Simulation summary

Compound & Symmetry & Case & Theory & Remark & Result & experiment \\
\hline
Li$_{4}$CuNBrCl & Imm2 & (010) biaxial strain, ε = +1% & r2SCAN meta-GGA & - & strain energy per atom 1.163 meV atom⁻¹; direction-averaged in-plane stress σ$_{ip}$ (positive for tension) 1.115 GPa & - \\
Mg$_{2}$Ge$_{2}$P$_{3}$As & C2 & - & SevenNet-l3i5+D3(BJ) (machine-learned potential) & - & ΔE$_{f}$ -0.28 eV atom⁻¹ & - \\
Sn2As2Te5 & P-3m1 & +2% biaxial strain in the (0001) plane, other dimensions held & DFT-LDA & - & minimum optical phonon frequency ω$_{min}$ at the Γ point (imaginary modes negative) -33.16 cm-1 & - \\
In$_{4}$P$_{2}$AsSb & P3m1 & ε$_{biax}$ = -3% in the (0001) plane, all other strains zero & PET-OMAD-S (machine-learned potential) & without LO-TO splitting & highest Γ-point phonon frequency 332 cm-1 & - \\
PbSi$_{3}$ & C2/m & using the GeSi$_{3}$ cell parameters & r2SCAN+rVV10 & - & average DOS within approximately ±0.2 eV of the Fermi level 0.129 states/eV per atom & - \\
LaPdGa & Imm2 & - & HSE06 hybrid DFT & - & average DOS within approximately ±0.4 eV of the Fermi level 0.524 states/eV per atom & - \\
Mn$_{6}$N & P$\bar{3}$1m & (0001) biaxial strain, ε = +1.6% & r2SCAN meta-GGA & - & average DOS within approximately ±0.2 eV of the Fermi level 1.035 states/eV per atom; strain energy per atom 7.973 meV atom⁻¹; direction-averaged in-plane stress σ$_{ip}$ (positive for tension) 7.830 GPa & - \\
AlB2-type TaB2 & P6/mmm & +2.4% biaxial strain in the (10-10) plane, other dimensions held & PET-MAD-S 1.6 (machine-learned potential) & without LO-TO splitting & highest Γ-point phonon frequency 823 cm-1 & - \\
LaY$_{2}$In & P4/mmm & - & DFT-LDA & - & average DOS within approximately ±0.2 eV of the Fermi level 0.941 states/eV per atom; mean Fermi speed 2.901 10⁵ m/s & - \\
TiAu$_{4}$ & I4/m & (110) biaxial strain, ε = +2.4% & EAM (force field) & - & minimum optical phonon frequency ω$_{min}$ at the Γ point (imaginary modes negative) 68.84 cm-1 & - \\
CaSr$_{3}$S$_{4}$ & P4/mmm & - & DFT (PBEsol) & - & bulk modulus K 55 GPa & - \\
Na$_{2}$Li$_{2}$CaP$_{2}$ & R$\bar{3}$m & - & DD-RSH-CAM+SOC & - & calculated minimum vertical band gap 2.231 eV & - \\
LiScAuTl & F-43m & - & SCAN0 & - & calculated VBM–CBM gap 1.10 eV & - \\
orthorhombic sodium fluoroborate & - & at 4.5 GPa & r2SCAN meta-GGA & - & cell volume per atom 10.4 Å^3/atom & NaBF4 (Cmcm) at ambient pressure: volume = 12.11 Å³/atom (diffraction) \\
CuAu-I ordered InGaAs2 & P-4m2 & - & PET-OMAD-S (machine-learned potential) & - & cell volume per atom 25.4 Å^3/atom & - \\
VTaSi & P4/nmm & - & DFT-LDA & - & average DOS within approximately ±0.2 eV of the Fermi level 0.803 states/eV per atom & - \\
Rb4KH5 & R-3m & -2% biaxial strain in the (0001) plane & DSH & - & calculated VBM–CBM gap 5.77 eV & - \\
InGa$_{2}$BP$_{4}$ & Pm & - & r2SCAN meta-GGA & - & volumetric mass density 4.200 g/cm³; average nearest-neighbor distance ⟨d$_{NN}$⟩ 2.203 Å; cell length a 6.572 Å; unit cell dimension b 3.760 Å; cell length c 6.643 Å; interaxial angle β in the conventional cell 110.5 degrees & - \\
Hf$_{4}$RhAg & P4/mmm & - & PBEsol+DMFT & - & maximum long-time d-shell magnetic moment in the paramagnetic phase 0.078 μB; instantaneous d-shell moment (maximum over sites) 1.222 μB; m*/m$_{band}$ 1.032 & - \\
TiSn$_{3}$S$_{6}$Te$_{2}$ & P3m1 & ε_[11$\bar{2}$0] = -3%, uniaxial & r2SCAN+D3(BJ) & - & minimum optical phonon frequency ω$_{min}$ at the Γ point (imaginary modes negative) 15.10 cm-1 & - \\
TaNb3Pt & Cm & - & r2SCAN+SOC & - & average DOS within approximately ±0.4 eV of the Fermi level 0.824 states/eV per atom & - \\
BaSrZnGa & R3m & - & DFT (PBEsol) & - & cell volume per atom 35.2 Å^3/atom & - \\
Nd$_{3}$SrN & Pm$\bar{3}$m & - & r2SCAN meta-GGA & doubtful: the run may have ended in a false, metastable or unconverged electronic or spin state & average DOS within approximately ±0.2 eV of the Fermi level 3.879 states/eV per atom; spin polarization near the Fermi level 86.67 %; largest local magnetic moment (spin contribution) 3.206 μB & - \\
IrGe2 & P6/mmm & - & HISS+SOC & without LO-TO splitting & highest Γ-point phonon frequency 191 cm-1 & - \\